At the PET-MAD-S 1.6 (machine-learned potential) level, orthorhombic SnAu2MgCa (F222) shows a V/N of 22.8 Å³ per atom. According to r2SCAN+D3(BJ), BFCl2 (Cmcm) has a V/N of 22.1 Å³ per atom. At the HISS level, triclinic Bi4MgO8 (P-1) (+1% biaxial strain in the (001) plane) shows a V/N of 15.2 Å³ per atom. At the r²SCAN level, Ag5In (R32) shows a V/N of 17.9 Å³ per atom. According to r²SCAN, orthorhombic Li3ClBr2 (Imm2) has a V/N of 23.4 Å³ per atom. At the SevenNet-0 (machine-learned potential) level, tetragonal ZnMn2V (P4/mmm) (remark: doubtful: it relaxed to a cell whose proportions differ from the given one's by over 8%) shows a V/N of 12.6 Å³ per atom. At the OFR2 level, MnAu2Ga (Fm-3m) shows a V/N of 15.9 Å³ per atom. At the HSE06 level, β-tungsten (+1.2% biaxial strain in the (110) plane) shows a V/N of 16.3 Å³ per atom. As measured, unstrained W (Pm-3n) has a volume of 16.42 Å³/atom (diffraction). According to r2SCAN+rVV10, ZrTiHfS6 (Cm) has a V/N of 21.6 Å³ per atom. At the SevenNet-l3i5 (machine-learned potential) level, Ta4GeSi7 (Pmm2) shows a V/N of 14.7 Å³ per atom. At the SCAN+rVV10 level, beta-MgAgSb (P4/nmm) (+1.5% biaxial strain in the (100) plane) shows a V/N of 22.1 Å³ per atom. When unstrained MgAgSb (I-4c2) is measured, the volume is 22.27 Å³/atom (diffraction). According to HSE06, rhombohedral InCdSbS (R3m) has a V/N of 30.5 Å³ per atom.